Simulation summary

N4O4Ta3V (Cm) was studied in PBEsol, where its CBM effective mass equals 1.16 mₑ.
HfZr2NbO8 (P-4m2) (at 8 GPa) was studied in PBEsol, where its (V − V0)/V0 equals -3.574 %.
ScTaCl8 (P2) (+2.25% shear strain between [010] and [100]) was studied in PBE (remark: doubtful), where its reciprocal of the direction-averaged inverse hole effective mass equals 2.170 mₑ.
LiNaNb2O4 (P-3m1) was studied in LDA, where its CBM effective mass equals 1.18 mₑ.
Within SevenNet-l3i5 (machine-learned potential), ZnAl2O4 spinel (Fd-3m) (+2.25% uniaxial strain along [111], other dimensions held) is found to have a strain energy per atom of 5.525 meV per atom and a σ_uniaxial (tensile > 0) of 7.952 GPa.
Within WC, cubic AlLaO3 (Pm-3m) (shear strain of +2.25% between the [001] and [110] directions) (remark: without LO-TO splitting) is found to have a highest phonon wavenumber at q = 0 (without LO–TO splitting) of 698 cm-1.
tetragonal BaTiO3 (P4mm) (-2% uniaxial strain along [001]) was studied in vdW-DF-C09, where its strain energy per atom equals 2.371 meV per atom and its σ_uniaxial (tensile > 0) equals -3.336 GPa.
Mg4O7Te (F-43m) ((001) plane strained biaxially by -2.4%) was studied in LAK, where its calculated band gap Eg equals 1.6 eV.
Within PBE, wurtzite CdS is found to have an atomic volume of 26 Å³ per atom. Experiment gives it a volume of 25.12 Å³/atom (diffraction).
BaCuPbO4 (I4mm) (+0.75% biaxial strain in the (100) plane) was studied in PET-MAD-S 1.6 (machine-learned potential), where its atomic volume equals 14 Å³ per atom.
Within PBE+D3(BJ), GaLiSb2Se5 (P3m1) is found to have a calculated band gap Eg of 0.0 eV.
Si5Sn (C2/m) ((100) plane strained biaxially by -3%) was studied in LDA, where its atomic volume equals 21 Å³ per atom.